First-principles data

With r2SCAN meta-GGA, we obtain for LaLiCu2Ni2 (space group P-3m1) (+2% biaxial strain in the (10-10) plane) an atomic volume of 16.0 A^3/atom.
Calculations on CdGeP2 (space group Amm2) with PET-OMAD-S (machine-learned potential) yield an atomic volume of 22.6 A^3/atom. When CdGeP2 (I-42d) is measured, the volume is 22.15 Å³/atom (diffraction).
With SCAN, we obtain for chalcopyrite CuAlSe2 (space group I-42d) an atomic volume of 21.4 A^3/atom. As measured, CuAlSe2 (I-42d) has a volume of 21.54 Å³/atom (diffraction).
With r2SCAN meta-GGA, we obtain for YCu7O12 (space group Im-3) an atomic volume of 9.5 A^3/atom.
Calculations on Fe5CoRh2 (space group I4/mmm) (-0.75% biaxial strain in the (001) plane) with DFT (PBEsol) yield an atomic volume of 12.1 A^3/atom.
Calculations on Pd3In2Sn3 (space group R-3m) with PET-OMAD-S (machine-learned potential) yield an atomic volume of 20.0 A^3/atom.
Calculations on Th2NAsO (space group P3m1) with MACE-MPA-0+D3(BJ) (machine-learned potential) yield an atomic volume of 19.5 A^3/atom.
Calculations on Hf2Pt2Co2ZnGa (space group P-4m2) (+0.75% uniaxial strain along [110]) with MACE-MPA-0 (machine-learned potential) yield an atomic volume of 15.1 A^3/atom.
Calculations on C26H12F6P2S4 (space group P-1) with r²SCAN+D3(BJ) yield an atomic volume of 11.5 A^3/atom.
Calculations on ordered Mg0.2Cd0.4Hg0.4Se (space group I-4m2) (+1.6% biaxial strain in the (001) plane) with HSE06 hybrid DFT yield an atomic volume of 28.9 A^3/atom.
Calculations on Li3N (space group Cmcm) with HSE06 hybrid DFT yield an atomic volume of 8.3 A^3/atom. When Li3N (P6/mmm) is measured, the volume is 11.36 Å³/atom (diffraction).
With r²SCAN+rVV10, we obtain for Ni5AgIn9 (space group P31m) an atomic volume of 18.0 A^3/atom.
With r²SCAN+SOC, we obtain for ZrAu4 (space group I4/m) (+2% biaxial strain in the (001) plane) an atomic volume of 18.0 A^3/atom.
With r2SCAN meta-GGA, we obtain for tetragonal AgInSe2 (+1% biaxial strain in the (110) plane) an atomic volume of 28.3 A^3/atom. In experiments on unstrained AgInSe2 (I-42d), the volume is 27.00 Å³/atom (diffraction).
With r2SCAN meta-GGA, we obtain for ordered Zr5Cu2In0.5Ga0.5 (space group Cmmm) an atomic volume of 19.3 A^3/atom.
Calculations on Zn7Cu (space group Fmmm) (-1.5% biaxial strain in the (010) plane) with DFT (PBEsol) yield an atomic volume of 13.4 A^3/atom.
With rVV10, we obtain for Ta4ReTe10 (space group Cm) an atomic volume of 27.7 A^3/atom.
Calculations on Pd5Ag2As (space group I4/mmm) (-0.75% biaxial strain in the (110) plane) with DFT (PBEsol) yield an atomic volume of 15.1 A^3/atom.
Calculations on TiRu2Al5 (space group Pmmm) with HSE06 hybrid DFT yield an atomic volume of 14.2 A^3/atom.
With vdW-DF-C09, we obtain for Au3NbS2Se2 (space group Cmm2) an atomic volume of 26.2 A^3/atom.
With HSE06 hybrid DFT, we obtain for VCoGe2 (space group P4/nmm) an atomic volume of 13.3 A^3/atom.
Calculations on Y8P4TeSe3 (space group Imm2) (at 2 GPa) with SG4 yield an atomic volume of 22.7 A^3/atom.
Calculations on ZnBi2O4 (space group C2/m) with DFT (PBEsol) yield an atomic volume of 14.9 A^3/atom.
Calculations on Si4CSn3 (space group Cm) (at 0.5 GPa) with DFT (PBEsol) yield an atomic volume of 21.2 A^3/atom.